BaNiP (space group No. 194) was studied in DFT-r2SCAN, where its density equals 5.71 g/cm³, its energy above competing phases equals 160 meV/atom, its cohesive energy equals 4.21 eV/atom and its states at Fermi level equals 0.74 per eV per atom.
Cs2Rh2AuBi2 (space group No. 139) was studied in DFT-r2SCAN, where its density equals 8.03 g/cm³, its energy above competing phases equals 35 meV/atom, its cohesive energy equals 3.23 eV/atom and its states at Fermi level equals 0.24 per eV per atom.
Within rev-vdW-DF2, NbO2(OCN) (space group P21/m) is found to have a volume of 15.2 Å³/atom.
LiSc3O (space group No. 221) was studied in DFT-r2SCAN, where its calculated band gap equals 0.00 eV.
Within r2SCAN, quasi-harmonic to first order, DyPtGa (space group No. 62) is found to have a mean linear thermal expansion at 300 K by r2SCAN of 11.8 10⁻⁶/K, a mean linear thermal expansion from 300 to 1000 K by r2SCAN of 12.2 10⁻⁶/K, a mean Grüneisen parameter at 300 K by r2SCAN of 2.04 and a thermal pressure coefficient at 300 K by r2SCAN of 4.30 MPa/K.
Within DFT-r2SCAN, Al2VO4(PO4) (space group No. 38) is found to have a volume of 10.2 Å³/atom.
Within r2SCAN+rVV10, TaB2PO8 (space group No. 146) is found to have a volume of 15.2 Å³/atom.
Na3VS4 (sodium tetrathiovanadate) (space group No. 217) was studied in r2SCAN+rVV10, where its lowest optical vibration at Γ equals 81 cm⁻¹, its highest vibration at Γ, with the longitudinal shift equals 495 cm⁻¹ and its mean frequency of the polar vibrations equals 97 cm⁻¹.
BaMn2Sb2 (space group No. 139) was studied in DFT-HSE06, where its calculated band gap equals 0.78 eV. Experimentally, it has a band gap of 0.41 eV (tetragonal ThCr2Si2-type, four-probe electrical resistivity).
K2BeSnSb2 (space group R3m) was studied in DFT-r2SCAN, where its energy of formation equals -0.39 eV/atom.
Within r2SCAN+D4, ZrTe3 (zirconium tritelluride) (space group No. 59) is found to have a volume of 30.3 Å³/atom. As measured, ZrTe3 (P21/m) has a volume of 28.95 Å³/atom (293 K, diffraction).
TlIn2Bi2 (space group P-3m1) was studied in r2SCAN+rVV10, where its energy of formation equals 0.00 eV/atom.
Within HSE06+D3, BiSI (bismuth sulfoiodide) (space group No. 156) is found to have a volume of 30.7 Å³/atom. Experimentally, BiSI (Pnma) has a volume of 29.62 Å³/atom (diffraction).
CaOsBeH6 (space group No. 160) was studied in DFT-PBE, where its net moment equals 0.00 μB/atom.
Within DFT-HSE06, Li3PbSb3Te7 (space group No. 146) is found to have a calculated band gap of 0.93 eV.
Within DFT-r2SCAN, ordered Ga0.5Al0.5As (space group No. 115) is found to have a volume of 22.8 Å³/atom.